DFT results

formula, symmetry, lab value, functional, bulk modulus [GPa]
Sr2NiNbO6, I4/m, -, r2SCAN, 166
pyrophanite (manganese metatitanate), "R-3, #148", bulk modulus = 170 GPa, r2SCAN+U, 176
antiperovskite Mn3NiN, Pm-3m, -, r2SCAN, 137
P2 Pb1 S6, "R3, #146", -, r2SCAN+rVV10, 23
Al6 Co1 Fe5, "P2/m, #10", -, r2SCAN, 118
Bi1 In1 Te1, "Pnma, #62", -, r2SCAN+rVV10, 25
silver(I) hexafluoroarsenate, "Fm-3m, #225", -, r2SCAN, 31
Al1 As1 Ga2 S3, "Cm, #8", -, r2SCAN+rVV10, 48